Computed values

crystal; space group; case; theory; theoretical VBM–CBM gap [eV]; lab value
Sc4Pd2Al(0001) surface; R-3m, rhombohedral; thickness t = 14.7 Å; HSE06; 0.00; -
VTe5; Cmcm, orthorhombic; -; PBEsol; 0.00; -
ScPd4Au; Cmmm; -; MVS; 0.00; -
Sb4Te3(11-20) surface; R-3m, rhombohedral; thickness t = 4.3 Å; HSE06; 0.00; -
CaTl2Br4(100) surface; C2/m, monoclinic; thickness t = 18.3 Å; HISS; 4.58; -
Au; Im-3m; (311) surface, 3.4 Å film; PBEsol; 0.00; bulk Au (Fm-3m): band gap 0 eV (a metal, no gap)
ZrPtGe; Pnma, orthorhombic; -; optB86b-vdW; 0.00; -
Zr6GaBi2; P-62m, hexagonal; -; HSE12s; 0.00; -